DFT results

Calculations on orthorhombic InZrHfMg (Pmmm) (superlattice period 2 + 2) with r²SCAN yield an average volume per atom of 21.5 A^3/atom.
With HSE, we obtain for hexagonal CuSrP (P-6m2) an average volume per atom of 21.0 A^3/atom.
Calculations on CsGdSe2 (R-3m) with GGA-PBEsol yield an average volume per atom of 31.9 A^3/atom.
With GGA-PBEsol, we obtain for ZnCdSb2P2 (Pm) (2 + 2 superlattice) an average volume per atom of 21.4 A^3/atom.
With MACE-MPA-0 (machine-learned potential), we obtain for tetragonal CoCaSi (P4/nmm) (remark: doubtful: it relaxed to a cell whose proportions differ from the given one's by over 8%) an average volume per atom of 18.3 A^3/atom.
Calculations on C54 titanium disilicide (Fddd) with SOGGA yield an average volume per atom of 13.6 A^3/atom. In the lab, it shows a volume of 14.14 Å³/atom (diffraction).
Calculations on Ti4ZnGaN2 (P-6m2) (1 + 1 superlattice) with GGA-PBEsol yield an average volume per atom of 12.7 A^3/atom.
Calculations on tetragonal AgCd2Li2 (P4/n) (superlattice period 2 + 2) with GGA-PBEsol yield an average volume per atom of 17.2 A^3/atom.
Calculations on hexagonal Pt2B (P6_3/mmc) with GGA-PBEsol yield an average volume per atom of 12.6 A^3/atom.
Calculations on tetragonal PbPtPdYb (P4/mmm) (superlattice period 3 + 3) with GGA-PBEsol (remark: doubtful: two programs disagree under PBEsol) yield an average volume per atom of 19.1 A^3/atom.
Calculations on monoclinic ScCdMgN (P2/m) (superlattice period 1 + 1) with GGA-PBEsol yield an average volume per atom of 17.6 A^3/atom.
Calculations on orthorhombic W3Cr (Immm) with GGA-PBEsol yield an average volume per atom of 14.7 A^3/atom.
Calculations on triclinic V2Co2Se3S3 (P-1) (superlattice period 2 + 2) with MACE-MPA-0 (machine-learned potential) yield an average volume per atom of 16.7 A^3/atom.
Calculations on triclinic Au2KCsCl8 (P-1) (superlattice period 2 + 2) with r²SCAN yield an average volume per atom of 30.3 A^3/atom.
Calculations on monoclinic Mg4Ca2Se3S3 (P2/c) (superlattice period 2 + 2) with PET-OMat-S+D3(BJ) (machine-learned potential) yield an average volume per atom of 20.2 A^3/atom.
Calculations on cubic perovskite BZO with r²SCAN yield an average volume per atom of 14.9 A^3/atom. In experiments on it, the volume is 14.73 Å³/atom (diffraction).
Calculations on CaIrO3-type magnesium metagermanate with GGA-PBEsol yield an average volume per atom of 9.2 A^3/atom. In the lab, MgGeO3 (C2/c) shows a volume of 10.88 Å³/atom (293 K, diffraction).
Calculations on rhombohedral Zn4SeTe3 (R3m) with GGA-PBEsol yield an average volume per atom of 26.5 A^3/atom.
With HSE, we obtain for Ta5Cu (P4/mmm) an average volume per atom of 17.1 A^3/atom.
With GGA-PBEsol, we obtain for tetragonal Cu3AsSe2S2 (P-42m) (superlattice period 2 + 2) an average volume per atom of 19.6 A^3/atom.
With GGA-PBEsol, we obtain for tetragonal Sn4MnOs (I422) an average volume per atom of 19.2 A^3/atom.
Calculations on rhombohedral SnCeO4 (R-3m) (superlattice period 1 + 1) with GGA-PBEsol yield an average volume per atom of 12.1 A^3/atom.
Calculations on orthorhombic FeVMnSi (Pmm2) (superlattice period 4 + 4) with GGA-PBEsol (remark: doubtful) yield an average volume per atom of 11.4 A^3/atom.
With r²SCAN, we obtain for HfTiCo2B6 (Amm2) (1 + 1 superlattice) an average volume per atom of 8.6 A^3/atom.